Computed values

- HfTiGe₂Si₂ in F222: PET-OMat-S (machine-learned potential) (remark: without LO-TO splitting) maximum zone-center phonon frequency (no LO-TO splitting) 354 cm⁻¹
- La10Sn6ICl in P-31m: LDA (remark: doubtful: it includes the strain energy of another functional's geometry) energy of mixing ΔE_mix (reference states: La₅Sn₃I and La₅Sn₃Cl, both in space group P63/mcm) 4.265 meV per atom
- ordered Sc₀.₅Al₀.₅N in C2/m, neutral missing Al atom, 36-atom supercell under +1% (11-20) biaxial strain ({110} of the parent cubic lattice): PBE average displacement of first-nearest-neighbor atoms away from the defect site 0.147 Å, max. displacement of host atoms 0.161 Å
- monoclinic cobalt monogermanide(100), 5.8 Å slab: LDA theoretical bandgap 0.00 eV; vs experiment: bulk CoGe (P213): band gap 0 eV (metallic, no gap)
- GaAlSb2 in R3m, (11-20) surface, 13.2 Å film: PBEsol (remark: doubtful: it includes the strain energy of another functional's geometry) γ_surf 0.60 J m⁻²
- ordered Si₀.₇₅Ge₀.₂₅C, sheet: GFN1-xTB (tight binding) in-plane ⟨Y2D⟩ 121.6 N/m
- wurtzite Si₀.₅Ge₀.₅, C-for-Ge substitution, 1 out of 24: PBEsol (remark: doubtful) substitutional energy 1.28 eV
- WMoGe₂Si₂ in Cm: PBE lattice parameter along the a axis 8.722 Å, b-axis lattice constant 3.281 Å, unit-cell parameter c 6.562 Å, calculated density 9.184 g/cc, mean nearest-neighbour distance 2.642 Å, interaxial angle β in the conventional cell 112.1 degrees